Simulation summary

* YPd7As2 (space group I4/mmm): r2SCAN solar absorptance of a flat surface 46 %, Q_LSP (−ε′/ε″) at 633 nm 0.00, spectral reflectance at 633 nm 55 %, daylight transmittance at a film thickness of 10 nm 22 %, polarization-dependent reflectance difference (633 nm) 2 points, ratio of the second-largest to the largest principal plasma energy 1
* hafnium trisulfide (HfS₃) (space group P2₁/m, No. 11): HSE06 calculated direct band gap 2.03 eV; vs experimental value: HfS3 (monoclinic ZrSe3-type, P21/m): smallest direct gap 2.3 eV (nanostructure, UV-vis-NIR absorption)
* ordered LiI₀.₄Br₀.₆ (space group I4/mmm, No. 139): r2SCAN+D4 ρ_calc 3.78 g cm⁻³, decomposition energy ΔE_d (compound minus competing phases) 22 meV atom⁻¹
* CaY₅As₄ (calcium yttrium arsenide) (space group P3̄m1, No. 164): r2SCAN magnetization M 0.00 μB per atom
* Na₄Si₅O₁₂ (space group Ima2, No. 46): r2SCAN+rVV10 (remark: without LO-TO splitting) maximum zone-center phonon frequency (no LO-TO splitting) 1256 cm-1
* NaLaCdO3 (space group Imm2): HSE06 magnetization M 0.00 μB per atom
* cadmium orthosilicate (Cd₂SiO₄) (space group I4̄2m, No. 121): HSE06 calculated direct band gap 4.08 eV, ρ_calc 4.87 g cm⁻³, decomposition energy ΔE_d (compound minus competing phases) 8 meV atom⁻¹
* Hg₃GeF₆ (space group Cmmm, No. 65): HSE06 calculated bandgap 1.97 eV
* BaCa₂H₆ (barium calcium hydride) (space group P6̄2m, No. 189): r2SCAN E_form -0.61 eV per atom
* BaGeO3 (space group P212121): r2SCAN+rVV10 E_form -2.54 eV per atom
* LaTcRh2Si2 (space group Cmmm): r2SCAN E_form -0.86 eV per atom
* tantalum dioxyfluoride (TaO₂F) (space group P4/mmm, No. 123): r2SCAN+rVV10 minimum optical vibrational frequency -166 cm-1, frequency of the highest optical mode at the Γ point (LO–TO splitting included) 945 cm-1